Computed values

When the monoclinic HfMoN2O2 (001) surface (C2/m, no. 12) (d_slab = 13.0 Å) is calculated with WC, the electron affinity (EA) is 5.81 eV. We ran PBE+D4+U on a 2D sheet of ordered Cd0.25Hg0.25Zn0.5Cl2 and found that its electron affinity (EA) is 4.86 eV. We ran AM05 on the (110) facet of thortveitite (Sc2Si2O7) (d_slab = 15.1 Å) and found that its electron affinity (EA) is 2.86 eV. When the rhombohedral ordered Sn0.5Ge0.5S0.5Se0.5 (11-20) surface (R3m, no. 160) (d_slab = 4.0 Å) is calculated with HSE06@PBE, the electron affinity (EA) is 3.61 eV. When a 2D sheet of monoclinic Ge2BiSb3Te8 (Cm, no. 8) (1 monolayer) is calculated with rev-vdW-DF2 (remark: doubtful), the electron affinity (EA) is 4.39 eV. When a 2D sheet of beta-InSe (P63/mmc, no. 194) (1 monolayer) is calculated with r2SCAN+D3(BJ), the electron affinity (EA) is 4.28 eV. Measurements on InSe (layered, R3m) find an electron affinity of 4.45 eV (few layers). When the monoclinic ordered In0.6Al0.2Ga0.2P (010) surface (Cm, no. 8) (d_slab = 8.1 Å) is calculated with PBEsol, the electron affinity (EA) is 4.14 eV. We ran LDA on a sheet of GeC (P-6m2) (2 layers) (remark: doubtful) and found that its electron affinity (EA) is 3.25 eV. We ran PBE on the trigonal Cd2PI (11-20) surface (P3m1, no. 156) (d_slab = 8.7 Å) and found that its electron affinity (EA) is 3.85 eV. When the (11-20) facet of rhombohedral BiSb (bismuth antimonide) (R3m, no. 160) (d_slab = 8.9 Å) is calculated with PBEsol+D3, the electron affinity (EA) is 4.29 eV. We ran PBEsol on a 2D sheet of ordered Sn0.5Ge0.5S2 and found that its electron affinity (EA) is 5.54 eV. We ran PBE on a slab model of the (110) surface of SrS (strontium sulfide) (≈8 Å thick, Sr → Ba substitution at the outermost Sr sites) and found that its electron affinity (EA) is 1.44 eV. When a 2D sheet of orthorhombic GeS (Pnma, no. 62) (5L) is calculated with PBE+rVV10L, the electron affinity (EA) is 3.66 eV. As measured, GeS (Pnma) has an electron affinity of 4.11 eV (photoemission ionisation energy minus band gap). We ran r2SCAN+rVV10 on a 2D sheet of orthorhombic SnO (tin oxide) (Pmn21, no. 31) (4L) and found that its electron affinity (EA) is 3.31 eV. As measured, SnO (P4/nmm) has an electron affinity of 3.8 eV (printed film about 4 nm thick, UPS). When a 2D sheet of monoclinic HfSSe (C2/m, no. 12) (1 monolayer) is calculated with HSE06@PBE, the electron affinity (EA) is 4.81 eV. We ran PBE on the rhombohedral RbLuOS (11-20) surface (R3m, no. 160) (d_slab = 3.7 Å) and found that its electron affinity (EA) is 2.00 eV. When a 2D sheet of ordered ZrSe0.25S1.75 is calculated with PBEsol, the electron affinity (EA) is 5.42 eV. When a 2D sheet of rhombohedral GeBiSbTe4 (R3m, no. 160) (2L) is calculated with LAK (remark: doubtful), the electron affinity (EA) is 5.09 eV. When the rhombohedral ordered In0.2Ga0.2Al0.6As (11-20) surface (R3m, no. 160) (d_slab = 8.2 Å) is calculated with LDA, the electron affinity (EA) is 4.31 eV. We ran PBE on a slab model of the (001) surface of ZrSiO4 (roughly 13 angstroms thick) and found that its electron affinity (EA) is 3.46 eV. When the wurtzite GaAs (10-10) surface (P63mc, no. 186) (d_slab = 13.8 Å) is calculated with PBE0@PBE, the electron affinity (EA) is 3.45 eV. Measurements on GaAs (cubic, F-43m) find an electron affinity of 4.07 eV. When the rhombohedral ordered PbS0.5Se0.5 (11-20) surface (R-3m, no. 166) (d_slab = 4.3 Å) is calculated with MS2, the electron affinity (EA) is 3.10 eV. When the monoclinic HfNbNO3 (100) surface (P21, no. 4) (d_slab = 5.0 Å) is calculated with PBEsol, the electron affinity (EA) is 4.68 eV. When the (11-20) surface of Zn3S2Se (P3m1) (3.9 Å film) is calculated with PBEsol, the electron affinity (EA) is 3.28 eV. When the zinc blende CdS (110) surface (F-43m, no. 216) (d_slab = 8.4 Å) is calculated with rSCAN, the electron affinity (EA) is 4.33 eV. Experiment gives CdS (P63mc) an electron affinity of 4.5 eV. We ran PBE0@PBE on the 3C-SiC (110) surface (4.6 Å slab, dangling bonds saturated with H) and found that its electron affinity (EA) is 1.83 eV. We ran HSE06@PBE on the NaCl-type BaS (001) surface (d_slab = 16.1 Å) and found that its electron affinity (EA) is 1.90 eV. Measurements on BaS (cubic, Fm-3m) find an electron affinity of 0.84 eV (800 K). When the monoclinic Ga2AlP2As (010) surface (Cm, no. 8) (d_slab = 7.8 Å) is calculated with PBE, the electron affinity (EA) is 4.18 eV. When the rhombohedral ordered InP0.8As0.2 (11-20) surface (R3m, no. 160) (d_slab = 8.5 Å) is calculated with PBE, the electron affinity (EA) is 4.04 eV. When a 2D sheet of hexagonal InS (indium sulfide) (P63/mmc, no. 194) (4L) is calculated with optB86b-vdW, the electron affinity (EA) is 5.00 eV. When a slab model of the (110) surface of Ge2N2O (≈9 Å thick, N → P substitution at the outermost N sites) is calculated with PBE, the electron affinity (EA) is 4.98 eV. When the trigonal ordered Mg0.5Cd0.5S (11-20) surface (P3m1, no. 156) (d_slab = 4.1 Å) is calculated with PBE, the electron affinity (EA) is 3.54 eV.